Simulation summary

Calculations on ordered CdS$_{0.5}$Se$_{0.5}$ (P$\bar{4}$m2) (uniaxial strain ∥ [001]: +2%) with DFT-PBEsol (remark: without LO-TO splitting) yield a highest zone-center phonon of 251 cm⁻¹.
Calculations on Cu2O (Pn-3m) (+1% biaxial strain in the (001) plane) with DFT (LDA) yield an energy relative to the unstrained cell of 0.324 meV/atom and a mean in-plane stress, positive in tension of 0.433 GPa.
Calculations on fcc La (Fm$\bar{3}$m) with DFT-r2SCAN yield a bulk modulus of 22 GPa. Experimentally, it has a bulk modulus of 24.8 GPa (fcc).
Calculations on rock-salt ZrC (Fm$\bar{3}$m) (16 GPa) with DFT-PBE (remark: without LO-TO splitting) yield a highest zone-center phonon of 475 cm⁻¹. Experimentally, ZrC (Fm-3m) at ambient pressure has a zone-centre TO phonon of 13 THz (zone-centre optical mode, TO and LO not distinguished).
Calculations on zinc-blende CdSe (1.5 GPa) with PET-OMat-S (machine-learned potential) yield a volume of 29.0 Å³ per atom. When CdSe (P63mc) at ambient pressure is measured, the volume is 28.05 Å³/atom (diffraction).
Calculations on rock-salt HgS (Fm$\bar{3}$m) with DFT-PBEsol (remark: without LO-TO splitting) yield a highest zone-center phonon of 147 cm⁻¹. As measured, HgS (P3121) has a highest zone-centre phonon of 342 cm⁻¹ (Raman and infrared spectroscopy).
Calculations on Hf$_2$TiC$_2$N (P$\bar{3}$m1) with DFT-r2SCAN (remark: doubtful: it includes the strain energy of another functional's geometry) yield a formation energy of -1.45 eV per atom.
Calculations on famatinite-type In$_{0.25}$Ga$_{0.75}$P (I$\bar{4}$2m) with HSE06@PBE yield a calculated smallest direct gap of 2.200 eV.